Ni2CuIn [Pmmm] by r2SCAN → formation energy per atom -0.01 eV atom⁻¹
AuSr$_{2}$P [No. 225] by BLYP → elastic modulus C$_{44}$ 19.02 GPa, Poisson's ratio ν$_{H}$ in the Hill approximation 0.259, longitudinal acoustic velocity (polycrystalline average) 3.772 km/s, v$_{t}$ (polycrystal) 2.151 km/s, Debye temperature derived from elastic moduli 233.9 K
Cu$_{3}$Mg$_{2}$Ge [No. 166] by PET-OMat-S (machine-learned potential) → B$_{0}$ 87 GPa
NiAsTe [No. 31], on the lattice of NiAsSe by r2SCAN → avg. NN distance r$_{NN}$ 2.345 Å, mean Te-site bond distance (CN = 4) 2.510 Å
InAlRaTe$_{4}$ [No. 23] by HSEsol → calculated energy gap 1.95 eV
AlAg$_{5}$ [No. 123], at 6 GPa by HSE06 → mean atomic volume 16.3 Å3/atom
PtRu$_{2}$Sc$_{3}$ [No. 123] by SevenNet-0 (machine-learned potential) → elastic modulus C$_{44}$ 28.40 GPa, Poisson's ratio ν$_{H}$ in the Hill approximation 0.403, longitudinal acoustic velocity (polycrystalline average) 4.796 km/s, v$_{t}$ (polycrystal) 1.930 km/s, Debye temperature derived from elastic moduli 253.0 K
SrCa2P2 [P-3m1] by LDA (remark: doubtful: it includes the strain energy of another functional's geometry) → formation energy per atom -1.18 eV atom⁻¹
CoIrNb [No. 194], +1.2% uniaxial strain along [11-20] by LDA → calculated energy gap 0.00 eV
SnWSSe$_{3}$ [No. 31] by rVV10 → density of electronic states g(E) within roughly 0.4 eV on either side of the Fermi level 0.420 states/eV per atom, modulus of rigidity (Hill average) 14.02 GPa, VRH Young's modulus 36.68 GPa, Poisson's ratio ν$_{H}$ in the Hill approximation 0.308
Cu$_{3}$YLa$_{2}$O$_{6}$ [No. 12] by MACE-MPA-0+D3(BJ) (machine-learned potential) → formation energy per atom -2.46 eV atom⁻¹
SnTi$_{3}$ [No. 221] by HSEsol → density of electronic states g(E) within roughly 0.2 eV on either side of the Fermi level 0.820 states/eV per atom
SnHgAgCuS$_{4}$ [No. 82], +1.5% biaxial strain in the (001) plane by r2SCAN → mean atomic volume 23.1 Å3/atom
In$_{2}$NiAgAu$_{2}$ [No. 5], +2% biaxial strain in the (010) plane by r2SCAN (remark: without LO-TO splitting) → highest phonon wavenumber at q = 0 (without LO–TO splitting) 205 cm-1
RbBe2F5 [C2] by r2SCAN → longest Be bond length in the first coordination shell 1.577 Å
AlIn$_{2}$ScN$_{4}$ [No. 12] by PBEsol (remark: without LO-TO splitting) → highest phonon wavenumber at q = 0 (without LO–TO splitting) 618 cm-1
GaAl$_{3}$Ca$_{4}$As$_{4}$O$_{4}$ [No. 1] by PBEsol → v$_{t}$ (polycrystal) 2.180 km/s, Debye temperature derived from elastic moduli 273.9 K
W$_{2}$ZrTiN$_{4}$ [No. 38] by r2SCAN+SOC → mean atomic volume 10.5 Å3/atom
α-vanadium pentoxide [No. 59] by r2SCAN+D3(BJ) (remark: without LO-TO splitting) → highest phonon wavenumber at q = 0 (without LO–TO splitting) 1047 cm-1; vs experimental value: highest zone-centre phonon 996 cm⁻¹ (layered V2O5 (PDF 41-1426), powder, operando Raman spectroscopy)
PtZrBa [No. 129] by MACE-MPA-0 (machine-learned potential) → B$_{0}$ 38 GPa
VW$_{3}$ [No. 123] by LAK → mean Fermi velocity ⟨v$_{F}$⟩ 6.980 10⁵ m/s
Al$_{2}$Cr$_{7}$ [No. 164] by r2SCAN → elastic modulus C$_{33}$ 428.0 GPa, elastic modulus C$_{44}$ 98.16 GPa, Poisson's ratio ν$_{H}$ in the Hill approximation 0.293, longitudinal acoustic velocity (polycrystalline average) 7.573 km/s, v$_{t}$ (polycrystal) 4.097 km/s, Debye temperature derived from elastic moduli 595.6 K
Be$_{4}$S$_{3}$O [No. 215], on the lattice of Be4Se3O by LDA → static ε$_{r}$ 12.6
PdKRbBr$_{3}$Cl [No. 6] by PBEsol → mean atomic volume 33.4 Å3/atom